ThGeS (space group I4/mmm) by r2SCAN+rVV10 => V/N 22.3 Å³/atom; vs lab value: volume 22.18 Å³/atom (diffraction)
Mo5 Ta6 Ti1 (space group #65) by r2SCAN+rVV10 => calculated density 13.45 g/cm^3, energy relative to competing phases 20 meV per atom, cohesive energy of the solid 7.23 eV atom⁻¹, N(E_F) 0.93 per eV per atom
Cd3BeTe4 (space group I-42m), (103) surface by DFT (r2SCAN) => surface energy σ 0.43 J/m2
3R beta-CuSCN (space group #160) by DFT (r2SCAN) => r2SCAN high-frequency relative permittivity 4.68
GaSnO3 (space group P-31m) by a model fitted to full electron-phonon transport (PBEsol, on bands fitted to HSE06's) => maximum n-type power factor (direction-averaged, from a model fitted to full matrix elements) 3.5 μW/(cm K²)
Ba2 Hf1 S4(110) surface (space group #139) by r2SCAN+rVV10 => surface energy σ 0.65 J/m2
As1 Rh1 Ti1 (space group #62) by DFT (r2SCAN) => rigidity modulus 82 GPa, Young's modulus 216 GPa
Ca1 Mg1 Ni4 (space group #216) by revTPSS => E_f -0.11 eV atom⁻¹
Hg1 Mg2 Te3 (space group #36) by DFT (r2SCAN) => rigidity modulus 13 GPa, Young's modulus 35 GPa
HfOS (space group P213) by r2SCANh => magnetic moment per atom 0.00 Bohr magnetons per atom
Os1 Pa2 (space group #140) by r2SCAN+rVV10 => calculated density 16.60 g/cm^3, energy relative to competing phases 35 meV per atom, cohesive energy of the solid 7.71 eV atom⁻¹, N(E_F) 1.21 per eV per atom
Ca1 Ni4 O6 (space group #63) by r2SCAN+rVV10 => E_f -1.54 eV atom⁻¹